First-principles data

Within optPBE-vdW, TiBr2I [Ama2, no. 40] is found to have a formation energy of -1.42 eV per atom.
Cs2SiH6 [P-3m1, no. 164] was studied in SCAN (remark: doubtful: it includes the strain energy of another functional's geometry), where its formation energy equals -0.27 eV per atom.
Within PET-OMat-S (machine-learned potential), WRu3SiGe [I4/mmm, no. 139] is found to have a formation energy of -0.27 eV per atom.
Within DFT-PBEsol, BaAl2Ga2O7 [P63/m, no. 176] is found to have a formation energy of -2.61 eV per atom.
Within MACE-MPA-0 (machine-learned potential), Li2SrSe2 [P-3m1, no. 164] is found to have a formation energy of -1.59 eV per atom.
Within DFT-PBEsol, V2Fe4Ni5Pt [I4mm] is found to have a formation energy of -0.14 eV per atom.
Mg2Ge2Se3Te3 [Cm] was studied in DFT-r2SCAN, where its formation energy equals -0.43 eV per atom.
In the lab, BaAl2O4 (P63) shows a formation enthalpy of -2324 kJ/mol (298 K, Kubaschewski's thermochemical tables). paraelectric BaAl2O4 was studied in DFT-PBEsol, where its formation energy equals -3.08 eV per atom.
VSnS4 [Pmn21] was studied in r2SCAN+D3(BJ), where its formation energy equals -0.75 eV per atom.
Within PET-MAD-S 1.6 (machine-learned potential), Hf2Zr3Rh3 [Immm] is found to have a formation energy of -0.63 eV per atom.
Co3IrPt4Si4 [I-42m, no. 121] was studied in DFT-PBEsol, where its formation energy equals -0.57 eV per atom.
Mg5In2Sn2 [C2/m, no. 12] was studied in SOGGA (remark: doubtful: it includes the strain energy of another functional's geometry), where its formation energy equals -0.11 eV per atom.
SrSc4Ni5 [P4/mmm, no. 123] was studied in r2SCAN+rVV10, where its formation energy equals -0.33 eV per atom.
VFe2S4 [Cm, no. 8] was studied in BLYP (remark: doubtful: a missing or small moment may come from starting with too little spin, or none), where its formation energy equals -0.53 eV per atom.
Within DFT-HSE06, Rh3Si [I4/mcm] (remark: doubtful: it includes the strain energy of another functional's geometry) is found to have a formation energy of -0.66 eV per atom.
Within PET-OMat-S+D3(BJ) (machine-learned potential), Ga5N3As2 [C2] is found to have a formation energy of -0.29 eV per atom.
BaPdP [I41md] was studied in DFT (LDA) (remark: doubtful: it includes the strain energy of another functional's geometry), where its formation energy equals -0.93 eV per atom.
Within DFT-PBEsol, LaPrLi2In10 [I4/mmm] is found to have a formation energy of -0.35 eV per atom.
Within DFT-PBEsol, Cu12AlGe3 [Im-3m, no. 229] is found to have a formation energy of -0.06 eV per atom.
Within PET-MAD-S 1.6 (machine-learned potential), La3Cu [Imm2, no. 44] is found to have a formation energy of -0.04 eV per atom.
Within SevenNet-0+D3(BJ) (machine-learned potential), RbKZnGe [Amm2] is found to have a formation energy of -0.11 eV per atom.
Within DFT (LDA), BaTa2As2O11 [R-3m, no. 166] (remark: doubtful: it includes the strain energy of another functional's geometry) is found to have a formation energy of -2.55 eV per atom.
ZrNbSn2Te2Se6 [Pm, no. 6] was studied in MACE-MPA-0 (machine-learned potential) (remark: doubtful: it includes the strain energy of another functional's geometry), where its formation energy equals -0.58 eV per atom.
Within r2SCAN+D3(BJ), a free-standing 2D crystal of HfTiPt2Se8 [C2, no. 5] (1-layer-thick film) (remark: doubtful: it includes the strain energy of another functional's geometry) is found to have a formation energy of -0.78 eV per atom.
Within SCAN, Al3GaPAs2Sb [P1, no. 1] (remark: doubtful: it includes the strain energy of another functional's geometry) is found to have a formation energy of -0.46 eV per atom.
Au6Ag5In [Immm] was studied in DFT-PBEsol, where its formation energy equals -0.09 eV per atom.
BaSr3Ta4Ir4 [I4mm, no. 107] was studied in DFT-r2SCAN, where its formation energy equals -0.43 eV per atom.
Within DFT (LDA), Mg6GeO8 [Fm-3m, no. 225] (remark: doubtful: it includes the strain energy of another functional's geometry) is found to have a formation energy of -2.87 eV per atom.
Within PET-OMAD-S (machine-learned potential), MoRuGe4 [P21/m] is found to have a formation energy of -0.19 eV per atom.
Cs2KCr3Te6 [C2/m, no. 12] was studied in DFT-r2SCAN, where its formation energy equals -0.79 eV per atom.
Within SOGGA11, Sr2Bi2O2S3 [C2/m] (remark: doubtful: it includes the strain energy of another functional's geometry) is found to have a formation energy of -1.25 eV per atom.
SrCaGe2N2 [P21/m] was studied in DFT (LDA) (remark: doubtful: it includes the strain energy of another functional's geometry), where its formation energy equals -0.86 eV per atom.